## MnCdO3 (space group Pnma, orthorhombic)
r2SCAN+U results
volume per atom: 10 Å³/atom

## TaB2 (space group R-3m)
r²SCAN results
volume per atom: 9 Å³/atom
measured: TaB2 (P6/mmm): volume = 8.90 Å³/atom (diffraction)

## GdMo4C4 (space group I4/m)
r²SCAN results
volume per atom: 13 Å³/atom

## FeCo2Sb3O12 (space group P21/c, monoclinic)
r2SCAN+U results
volume per atom: 11 Å³/atom

## Nb6O13 (space group C2/m, monoclinic)
r²SCAN results
volume per atom: 14 Å³/atom

## Fe2NaO3 (space group C2, monoclinic)
r2SCAN+U results
volume per atom: 11 Å³/atom
measured: Fe2NaO3 (P-3m1): volume = 10.42 Å³/atom (diffraction)

## Li2SiO3 (space group Cc, monoclinic)
r2SCAN0 results
volume per atom: 10 Å³/atom
measured: Li2SiO3 (Cmc21): volume = 9.84 Å³/atom (diffraction)

## ZnIn2S4 (space group P63mc)
r2SCAN+rVV10 results
volume per atom: 23 Å³/atom
measured: volume = 22.63 Å³/atom (diffraction)